{"compound": "GaCaNO", "space_group": "Pca21, No. 29", "method": "DFT (r2SCAN)", "remark": "doubtful", "hole effective mass (harmonic mean over directions) [m_0]": 1.255}
{"compound": "C4H9Cl2F3O3PSSb", "space_group": "P21/c, No. 14", "method": "vdW-DF-cx", "hole effective mass (harmonic mean over directions) [m_0]": 3.316}
{"compound": "KRbH2I4", "space_group": "I422, No. 97", "system": "+3% uniaxial deformation along [100], cell otherwise fixed", "method": "SevenNet-l3i5+D3(BJ) (machine-learned potential)", "elastic strain energy [meV atom⁻¹]": 2.076, "uniaxial stress (tension positive) [GPa]": 0.609}
{"compound": "Zr2Hf3Se7Te3", "space_group": "P3m1, No. 156", "method": "HSE06+D3(BJ)", "calculated VBM–CBM gap [eV]": 0.00}
{"compound": "AuAgNa2Te2", "space_group": "Ama2, No. 40", "method": "hybrid DFT (HSE06)", "remark": "doubtful: it includes the strain energy of another functional's geometry", "ΔHf [eV/atom]": -0.62}
{"compound": "TiHfIn", "space_group": "P4/nmm", "method": "MACE-MPA-0 (machine-learned potential)", "Voigt–Reuss–Hill shear modulus [GPa]": 23.90, "E_VRH [GPa]": 66.24, "C11 [GPa]": 107.6, "C12 [GPa]": 97.22, "C13 [GPa]": 62.97, "C33 [GPa]": 226.3}
{"compound": "ZrBaO3", "space_group": "I4/mcm, No. 140", "system": "under +6.75% shear between [100] and [001]", "method": "hybrid DFT (HSE06)", "calculated Eg^dir [eV]": 4.576, "median of the energy distribution of optical transitions [eV]": 9.861, "experimental value": "unstrained ZrBaO3 (cubic perovskite, Pm-3m): smallest direct gap = 4.89 eV (UV-visible transmittance)"}
{"compound": "Y5LaSb6", "space_group": "C2/m, No. 12", "system": "under +4.5% shear between [100] and [010]", "method": "DFT-PBEsol", "density of electronic states g(E) within roughly 0.4 eV on either side of the Fermi level [states/eV per atom]": 0.180, "elastic strain energy [meV atom⁻¹]": 6.980, "σ_shear [GPa]": 1.673}
{"compound": "Cu2CaSrAs2", "space_group": "P-3m1, No. 164", "method": "hybrid DFT (HSE06)", "remark": "doubtful: it includes the strain energy of another functional's geometry", "ΔHf [eV/atom]": -0.95}
{"compound": "GeBi2Te4", "space_group": "R-3m, No. 166", "system": "uniaxial strain ∥ [11-20]: -2.4%", "method": "rVV10", "electron effective mass m* [m_0]": 0.12}
{"compound": "Sn4Cu2Au", "space_group": "C2/m, No. 12", "method": "HISS", "calculated VBM–CBM gap [eV]": 0.00}
{"compound": "AlB5N4P2", "space_group": "P-6m2, No. 187", "method": "r2SCAN+rVV10", "remark": "doubtful", "ΔHf [eV/atom]": -0.13}
{"compound": "Se2S", "space_group": "P21, No. 4", "system": "(001) biaxial strain, ε = -2.4%", "method": "HSE06+D3", "volume per atom [A^3/atom]": 28.4}
{"compound": "TiIn2Te3", "space_group": "P21/m, No. 11", "method": "TM", "density of electronic states g(E) within roughly 0.4 eV on either side of the Fermi level [states/eV per atom]": 0.556}
{"compound": "AgBC4N4", "space_group": "P-43m", "system": "+1.6% biaxial strain in the (001) plane", "method": "DFT-PBEsol", "energy at which optical absorption first reaches 10 per micrometre [eV]": 4.179, "reflectance R at λ = 589 nm [%]": 7.978, "refractive index n (λ = 589 nm)": 1.787, "absorption index k at 589 nm": 0.000, "refractive index n (λ = 193 nm)": 2.071, "absorption index k at 193 nm": 0.129}
{"compound": "Na2MnSnSe4", "space_group": "I-4", "method": "DFT (r2SCAN)", "highest spin moment of any atom [μB]": 4.364, "median of the energy distribution of optical transitions [eV]": 5.429}
{"compound": "PbCl2-type CdF2", "system": "(010) biaxial strain, ε = +1%", "method": "BEEF-vdW", "electron effective mass m* [m_0]": 0.36, "experimental value": "unstrained CdF2 (Fm-3m): electron mass = 0.4 m_e"}
{"compound": "GeScGaTe4", "system": "sheet", "method": "DFT (LDA)", "calculated VBM–CBM gap [eV]": 0.00}
{"compound": "Pt3Ni", "space_group": "P4/mmm", "system": "-0.8% uniaxial strain along [001]", "method": "PBEsol+SOC", "density of electronic states g(E) within roughly 0.2 eV on either side of the Fermi level [states/eV per atom]": 1.552, "highest spin moment of any atom [μB]": 0.556, "largest orbital moment magnitude on any atom [μB]": 0.040}
{"compound": "MoMgO4", "space_group": "P4/nbm, No. 125", "method": "DFT-PBEsol", "volume per atom [A^3/atom]": 10.6, "experimental value": "MoMgO4 (C2/m): volume = 13.23 Å³/atom (293 K, diffraction)"}
{"compound": "Sn6Ge5Si", "space_group": "P3m1", "system": "-2.4% biaxial strain in the (0001) plane, other dimensions held", "method": "hybrid DFT (HSE06)", "calculated VBM–CBM gap [eV]": 0.00}
{"compound": "Ni7FeB4", "space_group": "Cmm2, No. 35", "system": "under +4.5% shear between [001] and [010]", "method": "OFR2", "density of electronic states g(E) within roughly 0.4 eV on either side of the Fermi level [states/eV per atom]": 0.680, "spin polarisation in the vicinity of the Fermi level [%]": -12.83, "highest spin moment of any atom [μB]": 1.939}
{"compound": "RbZnCoH6", "space_group": "P312", "method": "HSEsol", "calculated VBM–CBM gap [eV]": 3.16}
{"compound": "KO3Br", "space_group": "P21/m, No. 11", "system": "cell parameters taken from KO3Cl", "method": "TPSS", "calculated Eg^dir [eV]": 4.431}